DFT results

Compound & Symmetry & Case & lab value & Theory & Result \\
\hline
Mg$_2$Sc$_2$Cu & I4/mmm & (110)-oriented surface, 9.2 Å film & - & r2SCAN & computed VBM–CBM gap 0.00 eV \\
Li$_2$CaBr$_4$ & C2/m & (110)-oriented surface, 12.1 Å film & - & HISS & valence band maximum below the vacuum level 8.28 eV \\
NbMo$_2$ & I4/mmm & (001)-oriented surface, 19.1 Å film & - & r2SCAN & surface energy 3.96 J/m2 \\
VCrMnSi & F$\bar{4}$3m & - & - & PET-OMat-S (machine-learned potential) & E$_{form}$ -0.41 eV atom⁻¹ \\
RbNbS$_3$ & Cmc2$_1$ & (010)-oriented surface, 18.2 Å film & - & HSEsol & EA 4.66 eV \\
Al$_4$C$_2$SSe & I$\bar{4}$ & Sb atom occupying a Se lattice site (SbSe), 1 in 8 & - & r2SCAN & substitution energy 3.85 eV \\
Zr2Fe2Cu & C2/c & - & - & HSE06 & electronic density of states near the Fermi level (within about 0.4 eV) 0.540 states/eV per atom \\
Zr2VTe6 & - & neutral Te vacancy (next to 2 V and 1 Zr) in a sheet, 27-atom cell & - & HISS & largest on-site spin moment 2.341 μB \\
Ta$_2$Pt$_4$Ni$_3$ & C2/m & (001)-oriented surface, 22.6 Å film & - & r2SCAN & workfunction 4.79 eV \\
Ta$_4$FeZn & P4/mcc & (101)-oriented surface, 7.8 Å film & - & HSE12 & workfunction 4.37 eV \\
Tl$_2$Hg$_3$Se$_4$ & C2/c & As atom occupying a Se lattice site (AsSe) (site 1 of 2), 1 in 16 & - & r2SCAN & substitution energy 1.62 eV \\
Si$_4$C$_3$Sn & R3m & neutral Si vacancy (VSi) (next to 4 C), 32-atom cell & - & PBEsol & electronic density of states near the Fermi level (within about 0.4 eV) 0.214 states/eV per atom \\
Y$_2$Sc$_3$InN$_6$ & Pmmm & - & - & DD-RSH-CAM & computed largest E$_g$ near the Fermi energy 1.605 eV; computed gap between the highest occupied and lowest unoccupied levels 1.605 eV \\
SrNb$_2$O$_6$ & C2/m & - & - & r2SCAN & bulk modulus K 97 GPa \\
YZnAsO & R-3m & (11-20) surface, 3.9 Å film & bulk YZnAsO (P4/nmm): band gap = 1.9 eV (optical) & HSE06 & computed VBM–CBM gap 2.24 eV \\
stannite Cu$_2$CdSnSe$_4$ & - & Si atom occupying a Se lattice site (SiSe), 1 in 16 & - & HSE06 & computed gap between the highest occupied and lowest unoccupied levels 0.000 eV \\